Calculated properties

With r2SCAN, we obtain for CsCl-type ScCu an average DOS within approximately ±0.2 eV of the Fermi level of 0.637 states/eV per atom, a mean Fermi speed of 5.423 10⁵ m/s, a Voigt–Reuss–Hill shear modulus of 42.77 GPa, a VRH Young's modulus of 111.7 GPa, a c11 of 140.4 GPa and a c12 of 73.20 GPa.
Calculations on Zr3Al (Pm-3m) with LDA yield an average DOS within approximately ±0.2 eV of the Fermi level of 0.693 states/eV per atom and a mean Fermi speed of 3.609 10⁵ m/s.
Calculations on fluorite-type copper dialuminide with PBE yield an average DOS within approximately ±0.2 eV of the Fermi level of 0.281 states/eV per atom, a mean Fermi speed of 11.45 10⁵ m/s, a Voigt–Reuss–Hill shear modulus of 54.07 GPa, a VRH Young's modulus of 136.7 GPa, a c11 of 155.6 GPa and a c12 of 66.96 GPa. Experimentally, CuAl2 (I4/mcm) has a shear modulus of 41.4 GPa (4.2 K, ultrasonic pulse-echo). Experimentally, CuAl2 (theta phase, I4/mcm) has a Young's modulus of 109.9 GPa (4.2 K, pulse-echo-overlap ultrasound).
Calculations on TaMo (P4/nmm) (on the lattice of WMo) with PBEsol yield an average DOS within approximately ±0.2 eV of the Fermi level of 0.542 states/eV per atom, a mean Fermi speed of 7.861 10⁵ m/s, a polarization-averaged intraband plasma energy of 8.173 eV, an in-plane Drude plasma frequency of 8.276 eV, an unscreened plasma frequency along c of 7.964 eV and a bulk resistivity × MFP, directional mean of 6.797 10⁻¹⁶ Ω m².
With PBEsol, we obtain for fcc copper (under biaxial strain of -0.75% in the (001) plane) an average DOS within approximately ±0.2 eV of the Fermi level of 0.297 states/eV per atom, a mean Fermi speed of 10.88 10⁵ m/s, a polarization-averaged intraband plasma energy of 9.135 eV, an in-plane Drude plasma frequency of 9.132 eV, an unscreened plasma frequency along c of 9.140 eV and a bulk resistivity × MFP, directional mean of 6.471 10⁻¹⁶ Ω m². When unstrained Cu (Fm-3m) is measured, the plasma energy is 8.9 eV, the plasma energy is 8.88 eV (Drude fit to measured dielectric function) and the plasma energy is 9.3 eV (optical constants).
With LDA (VWN), we obtain for InZnSb (P4/nmm) (at the lattice parameters of NaZnSb) an average DOS within approximately ±0.2 eV of the Fermi level of 0.366 states/eV per atom.
With PBE, we obtain for W2PdB2 (Immm) an average DOS within approximately ±0.2 eV of the Fermi level of 0.311 states/eV per atom.
Calculations on TiWC (R3m) with PBEsol yield an average DOS within approximately ±0.2 eV of the Fermi level of 0.686 states/eV per atom and a mean Fermi speed of 2.689 10⁵ m/s.
Calculations on Ta2RuAl5 (P4/mmm) with PBE yield an average DOS within approximately ±0.2 eV of the Fermi level of 0.529 states/eV per atom.
With WC, we obtain for LiPd2Ge (Fm-3m) (at the lattice parameters of LiPd2Sn) an average DOS within approximately ±0.2 eV of the Fermi level of 0.508 states/eV per atom and a mean Fermi speed of 6.393 10⁵ m/s.
With PBEsol, we obtain for NiAl (nickel monoaluminide) (R-3m) an average DOS within approximately ±0.2 eV of the Fermi level of 0.704 states/eV per atom, a Voigt–Reuss–Hill shear modulus of 55.00 GPa, a VRH Young's modulus of 145.6 GPa, a c11 of 193.4 GPa, a c12 of 110.6 GPa and a c13 of 86.45 GPa. In experiments on NiAl (B2, Pm-3m), the shear modulus is 71.5 GPa (298 K). In experiments on NiAl (Pm-3m), the Young's modulus is 195 GPa (single crystal, scanning acoustic microscopy and depth-sensing indentation).
With PBE, we obtain for rocksalt lanthanum phosphide (Fm-3m) (remark: doubtful) an average DOS within approximately ±0.2 eV of the Fermi level of 0.096 states/eV per atom.
Calculations on MoZr3N4 (P-6m2) (at the lattice parameters of HfZr3N4) with PBEsol yield an average DOS within approximately ±0.2 eV of the Fermi level of 0.580 states/eV per atom.
With r2SCAN, we obtain for WGeC2 (R3m) an average DOS within approximately ±0.2 eV of the Fermi level of 0.328 states/eV per atom, a mean Fermi speed of 4.234 10⁵ m/s, a polarization-averaged intraband plasma energy of 3.826 eV, an in-plane Drude plasma frequency of 4.065 eV, an unscreened plasma frequency along c of 3.296 eV and a bulk resistivity × MFP, directional mean of 15.84 10⁻¹⁶ Ω m².
With r2SCAN, we obtain for HfTaCN (P4/mmm) an average DOS within approximately ±0.2 eV of the Fermi level of 0.311 states/eV per atom, a mean Fermi speed of 9.238 10⁵ m/s, a polarization-averaged intraband plasma energy of 8.061 eV, an in-plane Drude plasma frequency of 8.067 eV, an unscreened plasma frequency along c of 8.048 eV and a bulk resistivity × MFP, directional mean of 7.382 10⁻¹⁶ Ω m².
Calculations on TaVWC2 (R3m) (at the lattice parameters of HfVWC2) with PBE yield an average DOS within approximately ±0.2 eV of the Fermi level of 0.689 states/eV per atom.
Calculations on LiIn (Pm-3m) with PBE yield an average DOS within approximately ±0.2 eV of the Fermi level of 0.312 states/eV per atom, a polarization-averaged intraband plasma energy of 7.956 eV and a bulk resistivity × MFP, directional mean of 9.790 10⁻¹⁶ Ω m².
Calculations on B1 hafnium carbide with PBE yield an average DOS within approximately ±0.2 eV of the Fermi level of 0.141 states/eV per atom, a polarization-averaged intraband plasma energy of 3.533 eV and a bulk resistivity × MFP, directional mean of 27.48 10⁻¹⁶ Ω m².
With LDA, we obtain for YGa2 (P6/mmm) (-0.75% biaxial strain in the (11-20) plane) (remark: doubtful: the average over energy may be far from the value at the Fermi level itself, and can even change the other way) an average DOS within approximately ±0.2 eV of the Fermi level of 0.410 states/eV per atom.
Calculations on Hf2CSn (P63/mmc) (at the lattice parameters of Nb2CSn) with r2SCAN yield an average DOS within approximately ±0.2 eV of the Fermi level of 0.298 states/eV per atom.
With r2SCAN, we obtain for Ba (barium) (Im-3m) (pressure: 4.5 GPa) (remark: doubtful) an average DOS within approximately ±0.2 eV of the Fermi level of 1.073 states/eV per atom.
With r2SCAN, we obtain for Zr2TaC3 (P-3m1) an average DOS within approximately ±0.2 eV of the Fermi level of 0.233 states/eV per atom, a polarization-averaged intraband plasma energy of 5.205 eV, an in-plane Drude plasma frequency of 5.211 eV, an unscreened plasma frequency along c of 5.192 eV, a bulk resistivity × MFP, directional mean of 13.55 10⁻¹⁶ Ω m² and a resistivity–mean free path product in the basal plane of 13.48 10⁻¹⁶ Ω m².
Calculations on A15 Ta3Au with PW91 yield an average DOS within approximately ±0.2 eV of the Fermi level of 1.390 states/eV per atom.
With LDA, we obtain for NaAlSi (P4/nmm) an average DOS within approximately ±0.2 eV of the Fermi level of 0.144 states/eV per atom.
With LDA, we obtain for RhCuAl2 (P4/mmm) an average DOS within approximately ±0.2 eV of the Fermi level of 0.282 states/eV per atom and a mean Fermi speed of 7.357 10⁵ m/s.
Calculations on Nb2CS MAX phase with PBE yield an average DOS within approximately ±0.2 eV of the Fermi level of 0.415 states/eV per atom.
With LDA, we obtain for ordered Ti0.75Zr0.25N (P-6m2) an average DOS within approximately ±0.2 eV of the Fermi level of 0.325 states/eV per atom.
Calculations on AlB2-type magnesium diboride with PBEsol yield an average DOS within approximately ±0.2 eV of the Fermi level of 0.233 states/eV per atom, a mean Fermi speed of 8.447 10⁵ m/s, a polarization-averaged intraband plasma energy of 7.125 eV, an in-plane Drude plasma frequency of 7.239 eV, an unscreened plasma frequency along c of 6.892 eV and a bulk resistivity × MFP, directional mean of 8.962 10⁻¹⁶ Ω m². In experiments on MgB2 (P6/mmm), the plasma energy is 6.3 eV (roughly, along c, from the spectral weight below 1.7 eV, at room temperature, by ellipsometry and reflectivity, on a single crystal) and the plasma energy is 6.3 eV (in the basal plane, 295 K, ellipsometry and reflectivity).
With LDA (VWN), we obtain for TiMo3 (P2/m) an average DOS within approximately ±0.2 eV of the Fermi level of 0.788 states/eV per atom and a mean Fermi speed of 4.730 10⁵ m/s.
With PBEsol, we obtain for LiNi2Si (Fm-3m) an average DOS within approximately ±0.2 eV of the Fermi level of 0.575 states/eV per atom, a mean Fermi speed of 5.181 10⁵ m/s, a Voigt–Reuss–Hill shear modulus of 68.73 GPa, a VRH Young's modulus of 181.2 GPa, a c11 of 201.9 GPa and a c12 of 148.0 GPa.
Calculations on C15 LuRh2 (Fd-3m) with LDA yield an average DOS within approximately ±0.2 eV of the Fermi level of 0.558 states/eV per atom.
With TPSS, we obtain for ZrAl3 (zirconium trialuminide) (Pm-3m) (at the lattice parameters of ZrIr3) an average DOS within approximately ±0.2 eV of the Fermi level of 0.403 states/eV per atom and a mean Fermi speed of 7.855 10⁵ m/s.